Computed values

Formula  Symmetry  Case  Functional  Remark  Result  expt.
Li2PdIn  F-43m  -  PW91  doubtful  density of states within about 0.4 eV of the Fermi level 0.373 states/eV per atom  -
rhombohedral barium metatitanate  R3m  -  CHGNet 0.3.0 (machine-learned potential)  -  volume 14 Å³/atom  volume 12.84 Å³/atom (diffraction)
MoPt  Pmma  (001) surface, 19.7 Å film  r2SCAN+rVV10  -  density of states within about 0.2 eV of the Fermi level 0.718 states/eV per atom  -
ordered WSe1.75Te0.25  P3m1  V_{W} (q = 0) defect (site 2 of 4), supercell size: 36 atoms  PBE+D3(BJ)  -  mean outward shift of the defect site's first shell of neighbours -0.016 Å; largest shift of a host atom 0.046 Å  -
Ga3PBi2  Imm2  (100) surface, 4.2 Å film  DFT-LDA  doubtful: it includes the strain energy of another functional's geometry  surface energy 0.5 J/m2  -
ilmenite-type manganese metagermanate  R-3  Sn_{Ge} defect, 1 of 8 replaced  WC  doubtful: it includes the strain energy of another functional's geometry  substitution energy 0.5 eV  -
BaScAlB2O7  R3  -  GGA-PBE  -  mean electron mass 0.58 m_e  -
Pt2CuAl6  P-3m1  neutral Cu interstitial, 36-atom cell  GGA-PBEsol  doubtful  density of states within about 0.4 eV of the Fermi level 0.307 states/eV per atom  -
TiHf3C3N  R3m  neutral Hf vacancy (site 1 of 3), 32-atom cell  GGA-PBE  -  density of states within about 0.4 eV of the Fermi level 0.242 states/eV per atom  -
PtGa  -  (001) surface slab, film thickness ~8 Å  GGA-PBE  -  density of states within about 0.2 eV of the Fermi level 0.323 states/eV per atom  -
Ca2Pd2Ge (100)  Fdd2  t_film = 9.9 Å  GGA-PBEsol  -  mean distance to the nearest neighbour 2.652 Å; distance between the film's outermost nuclei 8.966 Å; shortest distance between two atoms 2.430 Å  -
La4Y2O9  C2/m  -  GGA-PBE  -  volume 16 Å³/atom  -
Th2Cu  I4/mcm  -  r²SCAN  -  density of states within about 0.2 eV of the Fermi level 1.060 states/eV per atom  -
AgAl (001)  I41/amd  t_film = 12.5 Å  GGA-PBE  -  mean distance to the nearest neighbour 2.858 Å; distance between the film's outermost nuclei 10.53 Å; shortest distance between two atoms 2.857 Å  -
Sb4PTe5  -  2D form, distant dopant pair  GGA-PBE  doubtful  interaction energy of the pair (negative for attraction) -0.081 eV  -
InGaAl6As8  Imm2  -  PET-OMAD-S (machine-learned potential)  -  volume 23 Å³/atom  -
In6As3Sb2P  P31m  -  r2SCAN+D3(BJ)  -  longitudinal speed of sound in a polycrystal 3.948 km/s; transverse speed of sound in a polycrystal 2.125 km/s; elastic Debye temperature 228.2 K  -
α-zinc diphosphide  -  -  GGA-PBEsol  -  calculated smallest direct gap 1.465 eV  smallest direct gap 2.46 eV (at an unstated temperature)
Mg3Zn5S8  Pm  -  PET-OMAD-S+D3(BJ) (machine-learned potential)  -  energy of formation -1.1 eV/atom  -
Sr2Ni2SiGe  Pmm2  Ga_{Ge} defect, 1 of 4 replaced  GGA-PBEsol  -  lattice constant a 4.012 Å; lattice constant b 4.605 Å; lattice constant c 6.935 Å; mean distance from the doped site to its 3 nearest neighbours 2.390 Å; change in volume per atom 0.253 %  -
cubic strontium titanium trioxide  Pm-3m  V_{O} (q = 0) defect, 40-atom simulation cell, with respect to the elemental phases  GGA-PBE  doubtful: it includes the strain energy of another functional's geometry  defect formation energy 5.2 eV  -
YAlO3  R32  neutral Y interstitial, 40-atom cell  r²SCAN  -  net spin moment of the cell 1 μB  -
NbSeTe  P63mc  sheet, 4 layers  rev-vdW-DF2  -  mean distance to the nearest neighbour 2.673 Å; height between the outermost atoms 23.70 Å; mean spacing of the layers 6.727 Å  -
Co3Pt2Ni2  I4/mmm  -  EAM (force field)  -  elastic constant C44 94.77 GPa; Poisson's ratio (Hill average) 0.364  -